{"compound": "D022 VPt3", "space_group": "I4/mmm", "system": "-3% [110] uniaxial strain", "experiment": "unstrained VPt3 (I4/mmm): volume 14.36 Å³/atom (diffraction)", "method": "MEAM (force field)", "volume [Å³ per atom]": 14.3}
{"compound": "WC-type NbN", "system": "+1% axial strain along [0001] at fixed cross-section", "method": "LDA", "remark": "without LO-TO splitting", "top optical phonon [cm⁻¹]": 540}
{"compound": "Al1 In3 N6 Sc2", "space_group": "Amm2", "system": "+1.5% [010] uniaxial strain", "method": "PET-MAD-S 1.6 (machine-learned potential)", "volume [Å³ per atom]": 11.6}
{"compound": "tau-Nb2Co21B6", "method": "PBE", "volume [Å³ per atom]": 10.0}
{"compound": "K3 Sb1 Te4", "space_group": "I-43m", "method": "MACE-MPA-0 (machine-learned potential)", "lowest optical phonon at the zone centre (negative if imaginary) [cm⁻¹]": 30.68}
{"compound": "Bi1 O6 Sr2 Ti1", "space_group": "Fm-3m", "method": "PBEsol", "volume [Å³ per atom]": 13.9}
{"compound": "GeSb2STe3", "system": "sheet, -1.6% uniaxial strain along a shortest lattice vector", "method": "HSE06", "remark": "doubtful", "electron affinity [eV]": 4.04}
{"compound": "C5 Mo1 Ti2 Zr2", "space_group": "R3m", "method": "WC", "density of states within about 0.2 eV of the Fermi level [states/eV per atom]": 0.259}
{"compound": "ordered In0.5Ga0.5Sb", "space_group": "P3m1", "system": "(10-10) biaxial strain, ε = -1%", "method": "PET-MAD-S 1.6 (machine-learned potential)", "energy relative to the unstrained cell [meV/atom]": 1.691, "mean in-plane stress, positive in tension [GPa]": -0.897}
{"compound": "Hf2 N5 Nb1 Zr2", "space_group": "R-3m", "method": "PET-OMat-S (machine-learned potential)", "volume [Å³ per atom]": 11.7}
{"compound": "Ba3 Co1 O9 Ru2", "space_group": "P-3m1", "method": "r2SCAN", "net moment [μB per atom]": 0.27}
{"compound": "R8 Ge", "space_group": "R-3", "system": "+2.4% biaxial strain in the (0001) plane, other dimensions held", "method": "GFN1-xTB (tight binding)", "energy relative to the unstrained cell [meV/atom]": 11.15, "mean in-plane stress, positive in tension [GPa]": 3.087}
{"compound": "Al2 Ti1", "space_group": "Cmmm", "system": "+2.25% axial strain along [001] at fixed cross-section", "method": "PBEsol", "density of states within about 0.2 eV of the Fermi level [states/eV per atom]": 0.439, "energy relative to the unstrained cell [meV/atom]": 4.600, "uniaxial stress, positive in tension [GPa]": 4.224}
{"compound": "Ca2 Na1 Nb3 O10", "space_group": "P4/mmm", "method": "PBE", "mean electron mass [electron masses]": 0.47}
{"compound": "ordered GaAs0.75Sb0.25", "space_group": "R3m", "system": "(0001) biaxial strain, ε = -0.8%", "method": "LDA", "volume [Å³ per atom]": 23.6}
{"compound": "CoPd", "space_group": "P4/mmm", "experiment": "CoPd (alloy, Fm-3m): ordered moment 2 μB (for Co, neutron diffuse scattering)", "method": "RPBE", "density of states within about 0.2 eV of the Fermi level [states/eV per atom]": 1.263, "mean Fermi velocity [10⁵ m/s]": 3.132, "spin polarisation near the Fermi level [%]": -76.38, "largest spin moment on one atom [μB]": 1.975}